First-principles data

| Formula | Symmetry | System | measured | Method | Result |
|---|---|---|---|---|---|
| Ba2GeSe4 | P21/m | +3% equibiaxial strain in (100) | unstrained Ba2GeSe4 (P21/m): volume 30.72 Å³/atom (diffraction) | DFT (PBEsol) | volume 30.6 Å³/atom |
| hanawaltite (Hg7O3Cl2) | - | +1% equibiaxial strain in (001) | - | DSH+SOC | calculated band gap 2.17 eV |
| magnesium niobium oxide Mg2Nb2O7 | C2/m | - | - | mBJ | calculated smallest direct gap 4.572 eV |
| Pt6NiBi intermetallic | P4/mmm | - | - | DFT (PBEsol) | lowest optical phonon at the zone centre (negative if imaginary) 42.21 cm⁻¹ |
| C22H25Br2NO2S2Ge | P-1 | - | - | HSE06+D3(BJ) | volume 11.1 Å³/atom |
| ZnGeP2 | Fdd2 | - | ZnGeP2 (chalcopyrite, I-42d): refractive index 3.1 (mid-infrared) | AM05 | onset of strong absorption (10 per μm) 1.973 eV; reflectance at 589 nm 43.98 %; refractive index at 589 nm 4.758; extinction coefficient at 589 nm 0.903; refractive index at 193 nm 1.384; extinction coefficient at 193 nm 2.621 |
| L21 FeCo2Ga | - | at p = 3 GPa | - | r2SCAN meta-GGA | density of states within about 0.2 eV of the Fermi level 0.354 states/eV per atom; mean Fermi velocity 5.309 10⁵ m/s; spin polarisation near the Fermi level 3.55 %; largest spin moment on one atom 2.902 μB |
| LiFeHfZrO6 | R3 | - | - | r2SCAN meta-GGA | net magnetic moment 0.50 μB/atom |